Simulation summary

LiAgF6 (space group Fm-3m) by DFT (PBE) => magnetic moment 0.00 Bohr magnetons per atom
Y₂PtSi₂ (space group P6₃/mmc) by DFT (r2SCAN) => magnetic moment 0.08 Bohr magnetons per atom
manganese orthosilicate (space group I4̄2d) by the learned potential PET-OMATPES, at its own relaxed structure and not DFT's => equilibrium volume predicted by a machine-learned interatomic potential 12.27 Å3/atom, MLFF formation energy at the MLFF-optimized geometry -2.423 eV per atom, ML-predicted energy above hull at the ML-relaxed geometry -15 meV per atom
AgCrSe2 (space group Fd-3m) by DFT (r2SCAN) => site magnetic moment (max.) 3.06 μ_B, magnetisation μ_0M 0.44 T; vs experiment: AgCrSe2 (R3m): ordered moment 2.7 μB (for Cr, neutron diffraction); AgCrSe2 (hexagonal delafossite-type, polar R3m): saturation moment per atom 0.7 μB (single crystal, in a saturating field, pulsed-field magnetization)
HfCo₂ (space group P6₃/mmc) by DFT (r2SCAN) => magnetic moment 0.76 Bohr magnetons per atom
SrLaNi₁₀ (space group P6/mmm) by DFT (r2SCAN) => site magnetic moment (max.) 0.56 μ_B, magnetisation μ_0M 0.30 T, magnitude of the spin polarisation P at the Fermi energy 62 %, energy of the lowest non-ferromagnetic order relative to the ferromagnetic state 13 meV per magnetic atom
V₂Mo₂O₁₁ (space group P1̄) by r2SCAN+rVV10 => calculated E_gap 1.40 eV
ThUSb₂As₂ (space group I4/mmm) by r2SCAN+rVV10 => site magnetic moment (max.) 2.10 μ_B, magnetisation μ_0M 0.00 T, magnitude of the spin polarisation P at the Fermi energy 0.0 %, energy of the lowest non-ferromagnetic order relative to the ferromagnetic state -87 meV per magnetic atom
NdRuSi3 (space group I4mm) by DFT (PBE) => density 6.14 g/cm^3, E_hull (compound itself excluded from the hull) -6 meV per atom, N(E_F) 0.36 per eV per atom
V5Ge2Si (space group I4/mcm) by DFT (r2SCAN) => density 6.56 g/cm^3, E_hull (compound itself excluded from the hull) 99 meV per atom, cohesive energy E_c 4.88 eV per atom, N(E_F) 0.56 per eV per atom
Ba₃As₂O (space group P4mm) by r2SCAN+rVV10 => density 5.34 g/cm^3, cohesive energy E_c 4.32 eV per atom, N(E_F) 0.20 per eV per atom
Bi2SeS2 (space group P-3m1) by DD-RSH-CAM with spin-orbit coupling => calculated E_gap 0.99 eV
β-Li3N (space group P63/mmc) by derived from the RPA on formation and cohesion (on PBEsol's orbitals) => ΔE_f per N atom (RPA) -1.69 eV
KAgO₂ (space group C2/m) by DFT (r2SCAN) => magnetic moment 0.00 Bohr magnetons per atom
sodium tetrathiotantalate (space group I4̄3m) by DFT (r2SCAN) => formation energy from the elements -1.32 eV per atom
Mo₂BP (space group Amm2) by DFT (r2SCAN) => formation energy from the elements -0.53 eV per atom
Cs₂NaFe₃As₄ (space group Ibam) by DFT (r2SCAN) => magnetic moment 1.50 Bohr magnetons per atom
LiAlCr₄O₈ (space group F4̄3m) by r2SCAN+U => volume per atom 9.8 Å3/atom
Sr₂CuOsO₆ (space group I4/m) by DFT (r2SCAN) => magnetic moment 0.10 Bohr magnetons per atom
CsVF₃ (space group P6₃/mmc) by r2SCAN+U => volume per atom 18.4 Å3/atom
YAlTe₃ (space group R3m) by rev-vdW-DF2 => volume per atom 33.0 Å3/atom
NiTaTe₂ (space group Pmna) by DFT (PBE) => formation energy from the elements -0.38 eV per atom
LuBiTe₃ (space group P3m1) by hybrid DFT (HSE06) => calculated E_gap 1.51 eV
Mn₂VO₆ (space group P4₂/mnm), transition: Curie by r2SCAN+U fit to orders, Monte Carlo => Curie temperature T_C by total-energy mapping 153 K
ScIr3B2 (space group P-62m) by DFT (PBE) => formation energy from the elements -0.57 eV per atom
Hf2SCl2 (space group R-3m) by hybrid DFT (HSE06) => calculated E_g^dir 0.46 eV
YP3O9 (space group Cc) by r2SCAN0 => calculated E_g^dir 8.88 eV, density 2.84 g/cm^3, E_hull (compound itself excluded from the hull) 11 meV per atom
Sb2O3 (space group I213) by DFT (PBE) => volume per atom 41.5 Å3/atom; vs experiment: Sb2O3 (Fd-3m): volume 17.17 Å³/atom (diffraction)
Zr₂V₂MoSn (space group Cmcm) by DFT (PBE) => density 7.54 g/cm^3, E_hull (compound itself excluded from the hull) 110 meV per atom, cohesive energy E_c 5.63 eV per atom, N(E_F) 1.35 per eV per atom
BaReO₄ (space group I4₁/a) by DFT (r2SCAN) => density 6.31 g/cm^3, E_hull (compound itself excluded from the hull) 19 meV per atom, cohesive energy E_c 5.84 eV per atom
MnFePd₂ (space group I4/mmm) by DFT (r2SCAN) => bulk elastic modulus 156 GPa
MgGaAlH₈ (space group P2) by hybrid DFT (HSE06) => calculated E_g^dir 4.25 eV